Computed values

We ran PBEsol on double perovskite LiLa<sub>2</sub>RuO<sub>6</sub> (+2.4% biaxial strain in the (001) plane, other dimensions held) and found that its largest spin moment on one atom is 1.882 μB, its median energy of the optical transitions is 5.779 eV, its energy relative to the unstrained cell is 8.890 meV/atom and its mean in-plane stress, positive in tension is 5.124 GPa. When unstrained LiLa2RuO6 (P21/c) is measured, the ordered moment is 2.2 μB (for Ru, give or take 0.2, by neutron diffraction). When NaCoC<sub>4</sub>O<sub>4</sub> [I-4m2, tetragonal] is calculated with PET-OMat-S (machine-learned potential), the volume is 15.9 Å³ per atom. As measured, NaCoC4O4 (Pbcm) has a volume of 17.49 Å³/atom (diffraction). We ran rVV10 on carbon disulfide [Pbcn, orthorhombic] (at 6 GPa) and found that its volume is 18.9 Å³ per atom. When cation-ordered rocksalt lithium orthoniobate is calculated with SevenNet-0 (machine-learned potential), the bulk modulus is 90 GPa.